Calculated properties

r2SCAN+rVV10 predicts that Tl$_{3}$BS$_{3}$ in P2$_{1}$/m has a formation energy per atom of -0.51 eV/atom.
r2SCAN+U predicts that CoMn$_{2}$O$_{3}$ in P$\bar{3}$m1 has a formation energy per atom of -1.72 eV/atom.
r2SCAN meta-GGA gives KGaTe2 in I-42d a formation energy per atom of -0.81 eV/atom.
r2SCAN meta-GGA gives ZnInGaO$_{4}$ in Cmcm a formation energy per atom of -1.84 eV/atom.
rev-vdW-DF2 gives Sn$_{15}$GeH$_{64}$ in P1 a formation energy per atom of 0.26 eV/atom.
PBE0 gives Bi$_{3}$Al$_{5}$O$_{12}$ in Ia$\bar{3}$d a formation energy per atom of -2.36 eV/atom.
r2SCAN meta-GGA gives Sr$_{2}$Ga$_{3}$Ge in Fmmm a formation energy per atom of -0.65 eV/atom.
r2SCAN meta-GGA gives Hf$_{3}$SnO$_{8}$ in I$\bar{4}$2m a formation energy per atom of -3.25 eV/atom.
r2SCAN meta-GGA predicts that Sc$_{5}$In$_{2}$Pb$_{2}$ in Cmce has a formation energy per atom of -0.53 eV/atom.
PBE0 gives Ga$_{15}$CrSi$_{16}$O$_{48}$ in Cm a formation energy per atom of -2.36 eV/atom.
HSE06 hybrid DFT predicts that Ag$_{2}$CuSbS$_{4}$ in Pmn2$_{1}$ has a formation energy per atom of -0.23 eV/atom.
r2SCAN+rVV10 predicts that Hg$_{5}$Ga$_{2}$Se$_{8}$ in I$\bar{4}$m2 has a formation energy per atom of -0.39 eV/atom.
r2SCAN meta-GGA gives GaNbO$_{4}$ in Cmmm a formation energy per atom of -2.53 eV/atom.
r2SCAN meta-GGA gives CaHf$_{2}$N$_{3}$ in Pnma a formation energy per atom of -1.78 eV/atom.
r2SCAN meta-GGA predicts that KYP$_{2}$O$_{7}$ in Cmcm has a formation energy per atom of -2.90 eV/atom.
r2SCAN meta-GGA gives BaGaF$_{5}$ in P2$_{1}$2$_{1}$2$_{1}$ a formation energy per atom of -3.53 eV/atom.
r2SCAN+rVV10 predicts that CuCd$_{2}$AlTe$_{4}$ in I$\bar{4}$2m has a formation energy per atom of -0.44 eV/atom.
r2SCAN meta-GGA predicts that Cu$_{2}$MgGeTe$_{4}$ in I$\bar{4}$2m has a formation energy per atom of -0.34 eV/atom.
r2SCAN+rVV10 gives Cu2ZnGeTe2S2 in P1 (no spin) a formation energy per atom of -0.35 eV/atom.
r2SCAN meta-GGA predicts that LaPd$_{2}$Zn$_{2}$ in I4/mmm has a formation energy per atom of -0.66 eV/atom.
r2SCAN+rVV10 gives Tl$_{2}$CdBr$_{2}$Cl$_{2}$ in Ama2 a formation energy per atom of -1.13 eV/atom.
HSE06 hybrid DFT gives YIn(PO$_{4}$)$_{2}$ in I$\bar{4}$m2 a formation energy per atom of -2.62 eV/atom.
r2SCAN meta-GGA gives Sr$_{2}$RhZn in P2$_{1}$/m a formation energy per atom of -0.34 eV/atom.
r2SCANh gives wurtzite-stannite Cu$_{2}$ZnSnS$_{4}$ a formation energy per atom of -0.61 eV/atom. In experiments on Cu2ZnSnS4 (I-4), the formation enthalpy is -467.6 kJ/mol.